Simulation summary

When Pd3Se4 [C2/m] (uniaxially strained by -1% along [100]) is calculated with DFT (PBEsol), the density of states within about 0.2 eV of the Fermi level is 0.446 states/eV per atom, the energy relative to the unstrained cell is 0.428 meV/atom and the uniaxial stress, positive in tension is -0.671 GPa. When Mg2Sb2O7 [C2/m] is calculated with optB88-vdW, the theoretical band gap is 1.7 eV. We ran r2SCAN meta-GGA on hcp yttrium [P6_3/mmc] and found that its density of states within about 0.2 eV of the Fermi level is 1.855 states/eV per atom, its mean Fermi velocity is 2.908 10⁵ m/s, its shear modulus (Hill average) is 24.87 GPa, its Young's modulus (Hill average) is 62.03 GPa, its Poisson's ratio (Hill average) is 0.247 and its longitudinal speed of sound in a polycrystal is 4.095 km/s. In experiments on it, the shear modulus is 25.8 GPa (hcp), the Young's modulus is 63 GPa (polycrystal, 298 K), the Poisson's ratio is 0.24 (polycrystal, 298 K) and the longitudinal speed of sound is 4.38 km/s. When HgMg6Te7 [I-4m2] is calculated with r2SCAN meta-GGA, the theoretical band gap is 1.9 eV. When CaMgAl4 [F-43m] is calculated with OFR2, the density of states within about 0.2 eV of the Fermi level is 0.422 states/eV per atom. We ran DFT (PBEsol) on WCo5 [Cmmm] ((001)-plane biaxial strain: +1.2%) and found that its net moment is 0.7 μB/atom. We ran MACE-MPA-0 (machine-learned potential) on Ir4Ni3Ga [I4/mmm] and found that its elastic constant C44 is 127.7 GPa, its Poisson's ratio (Hill average) is 0.334, its longitudinal speed of sound in a polycrystal is 4.995 km/s, its transverse speed of sound in a polycrystal is 2.492 km/s and its elastic Debye temperature is 352.5 K. When Pt5Zn [P4/mmm] is calculated with WC+SOC, the density of states within about 0.2 eV of the Fermi level is 1.152 states/eV per atom. When Cs2ScI5 [P4/mmm] (-0.75% uniaxial strain along [001]) is calculated with LAK (remark: doubtful), the hole mass (harmonic mean over directions) is 0.895 m_e. We ran PET-OMat-S (machine-learned potential) on Ge2Bi2Te5 [P1] (ordered P1 structure with 61% unlike-atom pairs) and found that its volume is 34 Å³/atom. When Fr8Pd4SbP3 [Imm2] is calculated with r2SCAN meta-GGA, the volume is 39 Å³/atom. When In2Ga2P3Sb [Cm] ((010)-plane biaxial strain: +1.5%) is calculated with GFN1-xTB (tight binding), the volume is 26 Å³/atom.